DFT results

At the r²SCAN level, Ga2AlBP4 (#6) ((001) biaxial strain, ε = -4.5%) shows a computed smallest direct gap of 0.641 eV. At the revTPSS level, double perovskite Ba2CaOsO6 ((111) biaxial strain, ε = +1%) (remark: not the ground state) shows a total magnetic moment per atom of 0.2 Bohr magnetons per atom. At the PBE level, ordered Mg0.5Zn0.5O (#31) ((001) biaxial strain, ε = +1.6%) shows a static εr of 8. According to vdW-DF-cx, Hf2ZrNbO8 (Amm2) (+4.5% shear strain between [001] and [010]) has a computed band gap of 0.0 eV. According to CHGNet 0.3.0 (machine-learned potential), PbCdSe2 (#156) (P = 2 GPa) has a volume of 31 Å³ per atom. According to r²SCAN, Li3Ag3Sn2 (#160) (+1% strain along the [1-100] axis, no transverse cell relaxation) has an electronic density of states near the Fermi level (within about 0.2 eV) of 0.246 states/eV per atom, a strain energy of 0.433 meV atom⁻¹ and a uniaxial stress (+ tensile, − compressive) of 1.047 GPa. At the HSE03 level, an isolated sheet of NbWTe3S (remark: doubtful: this k-mesh is coarse for a metal) shows an E_vac − EF of 5.1 eV. At the LDA level, HfSiC2 (P3m1) shows a computed smallest direct gap of 1.162 eV. According to PBE, NaNbS2 (#194) has a minimum optical phonon frequency ω_min at the Γ point (imaginary modes negative) of 51.81 cm⁻¹. According to AM05, fluorite-type nickel disilicide (remark: without LO-TO splitting) has a highest optical phonon frequency at Γ of 336 cm⁻¹. According to PBE, WHfSi2 (#187) has a volume of 16 Å³ per atom. At the r²SCAN level, ScGa3O6 (#8) shows a lattice parameter a of 11.17 Å, a cell length b of 3.056 Å, a cell length c of 6.478 Å, a mass density of 5.464 g/cm^3, a mean nearest-neighbour distance of 1.922 Å and a conventional unit cell angle β of 105.8 degrees. At the HSEsol level, SnO2 (tin dioxide) (#61) shows a computed smallest direct gap of 2.528 eV. Experimentally, SnO2 (P42/mnm) has a band gap of 3.6 eV (n-type). According to revPBE, Ni3Ga (#221) has a total magnetic moment per atom of 0.2 Bohr magnetons per atom. Experiment gives Ni3Ga (Pm-3m) a saturation moment per atom of 0.122 μB (doped with 1 at.% Fe; printed per Fe atom, magnetization). At the SCAN level, a sheet of HgSiCSe (+3% biaxial strain in its plane) (remark: doubtful) shows an E_vac − EF of 4.4 eV. According to PBEsol, Sc3GaAl2N6 (#8) (remark: doubtful) has a harmonic average of the effective mass of holes over crystal directions of 4.938 m_0. At the r2SCAN+rVV10 level, W2Mo2S7Se (#6) shows a harmonic average of the effective mass of holes over crystal directions of 0.684 m_0. At the r²SCAN level, ordered Sn0.25Ge0.625Si0.125 (#156) shows a lattice parameter a of 4.136 Å, a cell length c of 13.71 Å, a mass density of 5.141 g/cm^3 and a mean nearest-neighbour distance of 2.507 Å. According to PET-OMAD-S (machine-learned potential), HfNbC2 (#123) has a minimum optical phonon frequency ω_min at the Γ point (imaginary modes negative) of 178.2 cm⁻¹. At the TPSS level, GaAlO3 (#160) shows a volume of 11 Å³ per atom. According to r²SCAN, orthorhombic potassium niobate (Amm2 starting geometry) (remark: doubtful: it includes the strain energy of another functional's geometry) has a formation enthalpy of -2.8 eV atom⁻¹. Measurements on it find a formation enthalpy of -1336 kJ/mol (orthorhombic perovskite, powder, 298 K, oxide melt solution calorimetry with thermochemical cycle). According to PET-OMAD-S (machine-learned potential), zinc-blende tantalum carbide (remark: without LO-TO splitting) has a highest optical phonon frequency at Γ of 642 cm⁻¹. According to SevenNet-0+D3(BJ) (machine-learned potential), stannite Cu2CdSiTe4 (#121) (P = 2 GPa) (remark: doubtful: it relaxed to a cell whose proportions differ from the given one's by over 8%; without LO-TO splitting) has a highest optical phonon frequency at Γ of 335 cm⁻¹. At the GFN1-xTB (tight binding) level, NbTi3O8 (#12) ((100) biaxial strain, ε = -2.4%) (remark: doubtful: the average over energy may be far from the value at the Fermi level itself, and can even change the other way) shows an electronic density of states near the Fermi level (within about 0.4 eV) of 0.384 states/eV per atom.